Calculations on Zn2SSe in P3m1 (+3% biaxial strain in the (11-20) plane) with PET-OMat-S (machine-learned potential) yield an energy relative to the unstrained cell of 13.88 meV/atom and a mean in-plane stress, positive in tension of 3.325 GPa. Calculations on wurtzite InSb in P63mc (-1% biaxial strain in the (11-20) plane) with PBE (remark: without LO-TO splitting) yield a highest zone-center phonon of 169 cm⁻¹. Measurements on unstrained InSb (F-43m) find a highest zone-centre phonon of 184.8 cm⁻¹. With PBEsol, we obtain for YLiOTe in P3m1 a volume of 20.8 Å³ per atom. Calculations on ScGdO3 in P3m1 with PBE yield a lattice constant a of 3.586 Å, a lattice constant c of 5.836 Å, a density of 6.394 g/cm³ and a mean distance to the nearest neighbour of 2.179 Å. As measured, ScGdO3 (perovskite, Pnma) has a density of 6.638 g/cm³ (from unit-cell volume). With PBE+D3(BJ), we obtain for zincblende ZnS in F-43m a formation energy of -0.87 eV per atom. Measurements on ZnS (F-43m) find a formation enthalpy of -49.2 kcal/mol (zinc blende, 298 K). Calculations on TiZrBa2O6 in Amm2 with SevenNet-l3i5 (machine-learned potential) yield a volume of 14.6 Å³ per atom. With MACE-MPA-0 (machine-learned potential), we obtain for cubic HfO2 in Fm-3m a volume of 10.9 Å³ per atom. Experiment gives HfO2 (Fm-3m) a volume of 11.15 Å³/atom (diffraction). With r²SCAN, we obtain for perovskite GaYO3 in Pnma a hole mass (harmonic mean over directions) of 1.214 m_e. With PBEsol, we obtain for rhombohedral FeBiO3 in R3c a largest spin moment on one atom of 3.389 μB. When it is measured, the ordered moment is 3.7 μB (perovskite, for Fe, neutron diffraction). With PBE, we obtain for MoW3Ge3Si5 in Cm a density of states within about 0.4 eV of the Fermi level of 0.183 states/eV per atom. Calculations on A-La2O3 (+2% uniaxial strain along [0001]) with GW (G₀W₀@PBEsol) yield a computed band gap of 5.54 eV. When unstrained La2O3 (P-3m1) is measured, the band gap is 5.4 eV. With PBEsol, we obtain for Al4Sb3P in P-43m (-2% biaxial strain in the (001) plane) a volume of 26.3 Å³ per atom.